Calculated properties

When tetragonal NbVO₅ in P4/nmm is calculated with DFT-HSE06, the cell parameter a is 6.736 Å, the unit-cell parameter c is 4.153 Å, the ρ is 3.944 g/cm³, the mean nearest-neighbour distance is 1.706 Å, the min. Nb–1NN distance is 1.741 Å and the maximum distance from Nb to its first-shell neighbors is 1.988 Å.
We ran DFT-r2SCAN on orthorhombic gallium phosphate in C222₁ and found that its cell parameter a is 6.961 Å, its lattice parameter b is 6.989 Å, its unit-cell parameter c is 6.886 Å, its ρ is 3.266 g/cm³, its mean nearest-neighbour distance is 1.582 Å and its mean nearest-neighbour (NN) distance of gallium for a coordination number of 4 is 1.822 Å. Measurements on it find a = 6.988, b = 6.962, c = 6.877 Å (powder, diffraction, on the paper's own axes) and a density of 3.26 g/cm³ (orthorhombic (pseudotetragonal), metastable modification, X-ray density).
When rhombohedral ordered In₀.₂Ga₀.₈P in R3m (ε_[0001] = -2%, uniaxial) is calculated with DFT-r2SCAN, the cell parameter a is 3.932 Å, the unit-cell parameter c is 47.19 Å, the ρ is 4.325 g/cm³, the mean nearest-neighbour distance is 2.352 Å, the min. Ga–1NN distance is 2.324 Å and the maximum distance from Ga to its first-shell neighbors is 2.384 Å.
We ran DFT-r2SCAN on orthorhombic LaCo₄Ga in Cmmm and found that its cell parameter a is 5.021 Å, its lattice parameter b is 9.281 Å, its unit-cell parameter c is 4.000 Å, its ρ is 7.918 g/cm³, its mean nearest-neighbour distance is 2.525 Å and its mean nearest-neighbour (NN) distance of gallium for a coordination number of 8 is 2.664 Å.